DFT results

When CuAlTe2 [I-42d] is calculated with HSE06+D3, the calculated least direct gap is 2.26 eV, the calculated band gap with spin-orbit coupling is 2.05 eV, the density is 5.46 g/cm³ and the energy above competing phases is -46 meV/atom. Measurements on it find a band gap of 2.06 eV (chalcopyrite, 300 K) and a density of 5.5 g/cm³ (chalcopyrite).

When monoclinic Bi2ZnF8 [C2/m, no. 12] is calculated with HSE, the calculated least direct gap is 6.24 eV, the density is 6.46 g/cm³ and the energy above competing phases is 11 meV/atom.

We ran HSE on orthorhombic Li3GaSiO5 [Pna21, no. 33] and found that its calculated least direct gap is 5.88 eV, its calculated band gap with spin-orbit coupling is 5.74 eV, its density is 3.24 g/cm³ and its energy above competing phases is -9 meV/atom.

When CaCrP2O7 [P-1] is calculated with r²SCAN+U, the calculated least direct gap is 2.66 eV.

When monoclinic Mg3ZnO4 [Cm, no. 8] is calculated with HSE, the calculated least direct gap is 4.32 eV, the density is 3.55 g/cm³ and the energy above competing phases is 66 meV/atom.

We ran HSE on rhombohedral ThNF (thorium nitride fluoride) [R-3m, no. 166] and found that its calculated least direct gap is 3.29 eV and its calculated band gap with spin-orbit coupling is 3.26 eV. In experiments on it, the band gap is 3.0 eV (approximate experimental value).

When orthorhombic SrRh2O4 [Pnma, no. 62] is calculated with HSE, the calculated least direct gap is 2.48 eV.

When tetragonal perovskite barium metatitanate is calculated with HSE, the calculated least direct gap is 3.89 eV, the calculated band gap with spin-orbit coupling is 3.37 eV, the density is 6.00 g/cm³ and the energy above competing phases is -26 meV/atom. In experiments on it, the smallest direct gap is 3.05 eV (298 K, optical absorption), the band gap is 3.2 eV (tetragonal, approximate) and the density is 5.9 g/cm³ (single crystal, given as specific gravity).

When Tb2Te3 [Fddd] is calculated with r²SCAN (remark: 4f levels left out), the calculated least direct gap is 0.92 eV.

When monoclinic Tl3BS3 [P21/m, no. 11] is calculated with HSE, the calculated least direct gap is 1.83 eV.

When monoclinic BaBiBS4 [C2/m, no. 12] is calculated with HSE, the calculated least direct gap is 2.92 eV and the calculated band gap with spin-orbit coupling is 2.46 eV. Experiment gives it a band gap of 2.34 eV (experimental value quoted from Geng et al.).

We ran HSE on K3Tl(TeO3)2 [P-3] and found that its calculated least direct gap is 4.12 eV.

We ran HSE on Cu2MgSiS4 [Pmn21] and found that its calculated least direct gap is 3.13 eV. In the lab, it shows a band gap of 3.2 eV (powder, UV/Vis/NIR diffuse reflectance).

When MgZnS2 [P-4m2] is calculated with r²SCANh, the calculated least direct gap is 3.87 eV, the density is 3.03 g/cm³ and the energy above competing phases is 30 meV/atom.

We ran HSE on Pb2GeTeSe2 [P3m1] and found that its calculated least direct gap is 0.88 eV and its calculated band gap with spin-orbit coupling is 0.48 eV.

We ran HSE on monoclinic Cu4FeGe2S7 [C2, no. 5] and found that its calculated least direct gap is 1.85 eV and its calculated band gap with spin-orbit coupling is 1.84 eV.

When orthorhombic Pr2TiO5 [Pnma, no. 62] is calculated with HSE (remark: 4f levels left out), the calculated least direct gap is 5.26 eV and the calculated band gap with spin-orbit coupling is 5.16 eV.

We ran r²SCAN0 on orthorhombic Zn2AuF5 [Cmcm, no. 63] and found that its calculated least direct gap is 2.91 eV, its density is 6.81 g/cm³ and its energy above competing phases is 153 meV/atom.

When β-NaFeO2-type magnesium tin nitride is calculated with HSE, the calculated least direct gap is 2.27 eV and the calculated band gap with spin-orbit coupling is 2.27 eV. In the lab, MgSnN2 (alloy, Fm-3m) shows a band gap of 2.3 eV.

When orthorhombic MgCd2Te3 [Cmc21, no. 36] is calculated with HSE, the calculated least direct gap is 2.13 eV.

When tetragonal AgZn2InSe4 [I-42m, no. 121] is calculated with HSE, the calculated least direct gap is 1.49 eV.

When rhombohedral Sb2Te2S [R-3m, no. 166] is calculated with HSE, the calculated least direct gap is 0.46 eV.

We ran HSE06+D3 on monoclinic KH2PO3S [Cm, no. 8] and found that its calculated least direct gap is 6.22 eV, its density is 2.28 g/cm³ and its energy above competing phases is -16 meV/atom.

When CaV2O6 [Pbcn] is calculated with HSE, the calculated least direct gap is 3.88 eV.